Computed values

r2SCAN meta-GGA gives ordered K₁.₅Rb₀.₅GeAs₂ (Cm, no. 8) an average volume per atom of 31.7 Å³/atom.
HSE06 hybrid DFT predicts that Sn₃Pb₃Si₄Ge₂ (Cm, no. 8) has an average volume per atom of 28.6 Å³/atom.
PET-OMat-S+D3(BJ) (machine-learned potential) gives ordered Sr₀.₅Ba₀.₅Se₀.₅Te₀.₅ (R3m, no. 160) an average volume per atom of 36.1 Å³/atom.
DFT (PBEsol) gives rhombohedral barium titanate (R3m, no. 160) (uniaxial strain ε = -0.8% along [11̄00]) an average volume per atom of 12.6 Å³/atom. In the lab, unstrained BaTiO3 (R3m) shows a volume of 12.83 Å³/atom (diffraction).
SevenNet-l3i5 (machine-learned potential) predicts that Al₂CO (aluminum monoxycarbide) (P4̄m2, no. 115) has an average volume per atom of 11.5 Å³/atom.
r2SCAN meta-GGA gives Ba₂Cu₃Ag (Cm, no. 8) an average volume per atom of 26.0 Å³/atom.
r2SCAN meta-GGA predicts that SrCaAgBi (F4̄3m, no. 216) has an average volume per atom of 30.1 Å³/atom.
HSEsol predicts that ZrNbWPd (Immm, no. 71) (uniaxial strain ε = -1% along [010]) has an average volume per atom of 16.8 Å³/atom.
PET-MAD-S 1.6 (machine-learned potential) gives B20 NiSi (P213) an average volume per atom of 11.2 Å³/atom. Experimentally, NiSi (Pnma) has a volume of 12.15 Å³/atom (diffraction).
HISS+SOC gives Sc₂Al (I4/mmm, no. 139) an average volume per atom of 21.3 Å³/atom.
PET-OMat-S (machine-learned potential) predicts that Sr₂PtAuN (P4/mmm, no. 123) has an average volume per atom of 22.8 Å³/atom.
r2SCAN+rVV10 predicts that PdNi₈ (I4/mmm, no. 139) has an average volume per atom of 11.0 Å³/atom.